| Crystal | Space group | Case | Functional | Remark | Result | measured |
|---|---|---|---|---|---|---|
| BaCa3S4 | P4/mmm, no. 123 | - | PBEsol | - | bulk modulus B 55 GPa | - |
| TiAu2 | I4/mmm | +1.5% biaxial strain in the (110) plane, other dimensions held | AM05 | doubtful: the smearing may have much effect on the result | magnetization M 0.09 μ_B/atom | - |
| MgZnS2 | P-4m2, no. 115 | - | SevenNet-l3i5 (machine-learned potential) | without LO-TO splitting | highest Γ-point phonon frequency 339 1/cm | - |
| BaIrRhO6 | P-31c, no. 163 | - | MACE-MPA-0 (machine-learned potential) | - | heat of formation -1.43 eV per atom | - |
| Ti2InN | P63/mmc | -2.4% uniaxial strain along [1-100], other dimensions held | r2SCAN | - | electronic DOS in a window of about ±0.2 eV centered on the Fermi energy 0.480 states/eV per atom; elastic strain energy 7.672 meV per atom; longitudinal stress in uniaxial tension (+) or compression (−) -7.301 GPa | - |
| Ca2In3GaB4O14 | R3, no. 146 | - | HSE06 | - | theoretical min. direct gap 4.445 eV | - |
| ZrP2O6H2 | P-3m1, no. 164 | biaxially strained by +0.8% in the (0001) plane | rev-vdW-DF2 | - | effective mass of electrons 0.95 m₀ | - |
| NaAuC2 | P4/mmm, no. 123 | biaxially strained by +1% in the (001) plane | SCAN+rVV10 | - | elastic strain energy 0.963 meV per atom; mean biaxial stress (tension positive) 0.764 GPa | - |
| MnFe3PdNi5 | Pmm2 | - | r2SCAN | doubtful: it relaxed to a cell whose proportions differ from the given one's by over 8% | bulk modulus B 176 GPa | - |
| Sr2IrPt3In4 | P-4m2, no. 115 | - | LDA | - | electronic DOS in a window of about ±0.2 eV centered on the Fermi energy 0.505 states/eV per atom | - |
| FePtF6 | P-31c, no. 163 | - | r2SCAN | - | theoretical bandgap energy 0.00 eV | - |
| Zn2Sb2O7 | C2/m, no. 12 | +2.4% uniaxial deformation along [001], cell otherwise fixed | r2SCAN | - | theoretical min. direct gap 2.411 eV | - |
| In2Al5As6Bi | R3m | - | PBEsol | - | electronic DOS in a window of about ±0.4 eV centered on the Fermi energy 0.130 states/eV per atom | - |
| Sr2Sc2O5 | P4/mmm, no. 123 | - | LDA | - | atomic volume 13.8 Å3/atom | - |
| Ru3Ni | Pmm2, no. 25 | biaxially strained by -1.5% in the (001) plane | rev-vdW-DF2 | - | atomic volume 12.8 Å3/atom | - |
| TaV2Ge2 | P4/mbm, no. 127 | under uniaxial strain of +2% in the [100] direction | optPBE-vdW | - | electronic DOS in a window of about ±0.2 eV centered on the Fermi energy 0.778 states/eV per atom; elastic strain energy -2.458 meV per atom; longitudinal stress in uniaxial tension (+) or compression (−) 0.475 GPa | - |
| Cd2SiGeO6 | R-3, no. 148 | R-3 atomic arrangement with 100% mixed pairs | HSE06 | - | energy relative to the R3 ordering 0.579 meV per atom | - |
| Pt7Cu | Fm-3m, no. 225 | biaxially strained by +3% in the (001) plane | GFN1-xTB (tight binding) | - | atomic volume 17.0 Å3/atom | unstrained Pt7Cu (Fm-3m): volume = 14.77 Å³/atom (diffraction) |
| BeTe | F-43m | +1.6% biaxial strain in the (111) plane, other dimensions held | HSE06 | - | effective mass of electrons 0.35 m₀ | - |
| YAgAl | C2/m, no. 12 | - | HSE06 | - | theoretical bandgap energy 0.00 eV | - |
| LiNbPt2 | P4/mmm | +2% biaxial strain in the (001) plane, other dimensions held | r2SCAN | - | theoretical bandgap energy 0.00 eV | - |
| Pb5HgS3Te3 | P3m1, no. 156 | - | TM | - | heat of formation -0.39 eV per atom | - |
| Mg2PAs3 | Cmc21, no. 36 | - | GAM | - | bulk modulus B 46 GPa | - |
| Fe6GaMg | P4/mmm, no. 123 | - | HSE12s | doubtful: it relaxed to a cell whose proportions differ from the given one's by over 8% | theoretical bandgap energy 0.00 eV | - |
| K2NaYCl6 | R-3 | - | LC-ωPBE | - | theoretical min. direct gap 12.12 eV; median optical transition energy E_med 17.03 eV | - |
| BeHgZn2S3Se | Cm | - | PBEsol | - | bulk modulus B 70 GPa | - |
| Pt7Pd | Fm-3m, no. 225 | - | EAM (force field) | - | atomic volume 15.0 Å3/atom | - |
| TiAlCu3 | R3m, no. 160 | R3m atomic arrangement with 50% mixed pairs | SevenNet-0 (machine-learned potential) | - | atomic volume 13.5 Å3/atom | - |
| SrVI4 | P2/m, no. 10 | - | rev-vdW-DF2 | - | shear modulus (VRH average) 8.48 GPa; Young's modulus (Voigt–Reuss–Hill average) 21.50 GPa; largest local spin magnetic moment μ_spin 2.619 μ_B; Poisson's ratio νH in the Hill approximation 0.268 | - |
| Ni5GaP | P4/mmm | +0.8% biaxial strain in the (100) plane | r2SCAN | - | electronic DOS in a window of about ±0.2 eV centered on the Fermi energy 0.172 states/eV per atom; elastic strain energy 1.378 meV per atom; mean biaxial stress (tension positive) 2.387 GPa | - |
| antiperovskite La3InN | Pm-3m | +3% biaxial strain in the (001) plane | PET-OMat-S (machine-learned potential) | - | elastic strain energy 19.16 meV per atom; mean biaxial stress (tension positive) 3.570 GPa | - |
| SrAsP2 | P-1, no. 2 | - | PET-OMAD-S (machine-learned potential) | without LO-TO splitting | highest Γ-point phonon frequency 434 1/cm | - |